{"compound": "zincblende cuprous iodide", "system": "external pressure of 8 GPa", "lab value": "CuI (zincblende, F-43m) at ambient pressure: band gap = 3.12 eV (4 K, exciton absorption series)", "method": "PBE+D3", "computed VBM–CBM gap [eV]": 2.1}
{"compound": "alpha-germanium(IV) nitride", "system": "(0001) biaxial strain, ε = +2%", "method": "PBEsol+D3", "computed VBM–CBM gap [eV]": 1.8}
{"compound": "SnSe", "space_group": "P63/mmc", "lab value": "SnSe (Pnma): band gap = 0.91 eV (300 K, optical absorption edge)", "method": "SCAN", "computed VBM–CBM gap [eV]": 0.0}
{"compound": "trigonal Mg2ZnO3", "space_group": "#164", "system": "[0001] axis strained uniaxially by +2%", "method": "PBEsol", "computed VBM–CBM gap [eV]": 2.7}